DFT results

1. YBi3O6 [P21/c]: r2SCAN+U computed bandgap 0.14 eV
2. ZrGe [Fm-3m], no spin: r²SCAN computed bandgap 0.00 eV [measured: ZrGe (Pnma): band gap = 0 eV (metallic, no gap)]
3. CuAg7In24As16Se16 [P-42m]: HSEsol computed bandgap 0.48 eV
4. C2Ca-II [#15]: HSE computed bandgap 3.28 eV
5. Ge3Te6Y2 [#12]: DD-r2SCANH with spin-orbit coupling computed bandgap 1.37 eV
6. Ir8S11Si13Sn [#1]: HSE computed bandgap 1.02 eV
7. Y2Ni2O7 [Fd-3m]: B3LYP computed bandgap 2.14 eV
8. Al2MgO4 [#198]: HSE computed bandgap 6.76 eV
9. HfO8Sn3 [#47]: DD-r2SCANH with spin-orbit coupling computed bandgap 4.29 eV
10. Be2GaN4P [#121]: an optimally tuned hybrid with spin-orbit coupling computed bandgap 5.42 eV
11. As32CaCd15Ge15Si [#1]: HSEsol computed bandgap 0.32 eV
12. BiS2Y4 [#63]: HSE06 with spin-orbit coupling computed bandgap 0.00 eV
13. As3Se2 [#166]: vdW-DF-cx computed bandgap 0.00 eV [measured: As3Se2 (amorphous): optical gap = 1.85 eV (film, unimplanted, optical absorption)]
14. Ba4InPb4Zr27 [#123]: r²SCAN computed bandgap 0.00 eV
15. Al25Cu5S39Te [#1]: r2SCAN+rVV10 computed bandgap 1.70 eV
16. B4Sn2Zr3 [#164]: r²SCAN computed bandgap 0.00 eV
17. Cd2CuGaS4 [#3], start: HSE06: GW (G0W0@HSE06) computed bandgap 1.31 eV
18. Ba2O6SrTe [#12]: HSE computed bandgap 5.42 eV
19. two-layer pseudowollastonite (CaSiO3) [C2/c]: DD-r2SCANH computed bandgap 8.65 eV
20. GdNbO4 [I41/amd]: HSE computed bandgap 5.73 eV [measured: GdNbO4 (monoclinic fergusonite, C2/c): band gap = 4.93 eV (powder, UV-vis diffuse reflectance)]
21. Cs2LiCuMg2Te4 [C222]: HSE computed bandgap 2.93 eV
22. LuO3Sc [#2]: r²SCAN computed bandgap 4.86 eV
23. Cu2In2S3Te [#5]: HSE computed bandgap 1.05 eV
24. HfMoO5 [#62]: r²SCAN computed bandgap 2.74 eV